Computed values

When catangasite (calcium tantalum gallium silicate) is calculated with r²SCAN+D4, the isotropic shear modulus is 42.3 GPa, the isotropic Young's modulus is 113 GPa, the isotropic Poisson's ratio is 0.337, the elastic constant C11 is 164 GPa, the elastic constant C12 is 80.2 GPa and the elastic constant C13 is 82.6 GPa. As measured, Ca3Ga3TaSi2O14 (P321) has a C11 of 156.3 GPa (impedance and pulse-echo), a C12 of 83.15 GPa (4.2 K, ultrasonic pulse-echo) and a C13 of 70.6 GPa (4.2 K, ultrasonic pulse-echo).